Computed values

compound; space group; system; method; remark; ω_max(Γ) [cm-1]; experiment
HfPt5; Cmmm; -; SevenNet-0 (machine-learned potential); without LO-TO splitting; 122; -
AgCo2Al3; P4/mmm; -; DFT-r2SCAN; without LO-TO splitting; 384; -
Cd4HgSeTe4; I-4; ε = +2.4% along [110], all other strain components zero; DFT-HSE06; without LO-TO splitting; 162; -
3R-molybdenum diselenide; R3m; -; optPBE-vdW; without LO-TO splitting; 334; MoSe2 (2H, P63/mmc): highest zone-centre phonon 353 cm⁻¹ (few layers, film, 2 layers, 300 K, confocal Raman)
Sn2HfGeN4; Cm; +1% uniaxial strain along [010]; DFT-PBEsol; without LO-TO splitting; 768; -
LaPdNi4; Cmmm; -; DFT-r2SCAN; without LO-TO splitting; 287; -
Rb4SSe; P4/mmm; -; vdW-DF-cx; without LO-TO splitting; 168; -
BaMnGe; P4/nmm; -; DFT-r2SCAN; "doubtful: this method may have relaxed the cell to another structure than the given one; without LO-TO splitting"; 206; -
HfZrNb2Si2; I4mm; -; DFT-r2SCAN; without LO-TO splitting; 360; -
HfZrCO; P4/mmm; -; DFT-PBEsol; without LO-TO splitting; 553; -
cobalt thiogallate; I-4; -; MACE-MPA-0 (machine-learned potential); without LO-TO splitting; 331; -
BaYCuSe3; Cmcm; -; PET-MAD-S 1.6 (machine-learned potential); without LO-TO splitting; 216; -
In2Ga2S3Se; P3m1; at 3 GPa; HSE06+D3(BJ); without LO-TO splitting; 358; -
Cs3F2Br; P-3m1; (10-10) plane strained biaxially by -4.5%; DFT-r2SCAN; without LO-TO splitting; 207; -
Lu3HfPd4; Cm; +0.8% uniaxial strain along [001]; PET-OMat-S (machine-learned potential); without LO-TO splitting; 153; -
Pt2ZrTiS4Se4; C2/m; using the Hf2ZrTiS4Se4 cell parameters; rVV10; without LO-TO splitting; 285; -
Mg2Sc2Cu; I4/mmm; -; DFT-r2SCAN; without LO-TO splitting; 266; -
Ag2TlGaSSe3; P1; -; PET-OMAD-S (machine-learned potential); without LO-TO splitting; 312; -
NaCaIrH6; F-43m; -; DFT-HSE06; without LO-TO splitting; 2097; -
CsCdP; P-6m2; -; DFT-PBEsol; without LO-TO splitting; 270; -
SrPbSSe; P4/mmm; -; DFT-PBEsol; without LO-TO splitting; 193; -
WTi2C2Si; P63/mmc; -; DFT-HSE06; without LO-TO splitting; 663; -
ZrHf3CN3; Amm2; -; DFT-PBEsol; without LO-TO splitting; 636; -
WMoPt2; I4/mmm; -; DFT-PBEsol; without LO-TO splitting; 224; -